[PBEsol0] 2H-Ge, +3.6% shear strain between [11-20] and [0001] (remark: doubtful: the step to a band edge, which was taken from another method's bands, may not hold here): calculated electronic band gap = 0.0 eV
[BLYP] Ni3ZnN (Pm-3m), on the lattice of Mn3ZnN: calculated electronic band gap = 0.0 eV [experiment: unstrained Ni3ZnN (perovskite, Pm-3m): band gap 0 eV (a metal, no gap)]
[r²SCAN+rVV10] ZrTi2N3 (Immm), -3% biaxial strain in the (001) plane: calculated electronic band gap = 0.0 eV
[PBEsol] naquite (FeSi), +1.6% uniaxial strain along [111], other dimensions held (remark: doubtful: the gap is so narrow that the bands may be crossed or inverted): calculated electronic band gap = 0.1 eV [experiment: unstrained FeSi (cubic B20, P213): band gap 0.07 eV (single crystal, infrared reflectivity)]
[r2SCAN] ordered Si₀.₅Ge₀.₅O₂ (I4₁md): calculated electronic band gap = 4.0 eV
[HSE06@PBE] potassium oxide (KO) (P6̄2m): calculated electronic band gap = 4.2 eV
[TPSS] niobium vanadium silicide (NbV₂Si₆) (C222): calculated electronic band gap = 0.0 eV
[LDA] Ga2B2N3As (Pmm2), on the lattice of Al2B2N3As: calculated electronic band gap = 1.0 eV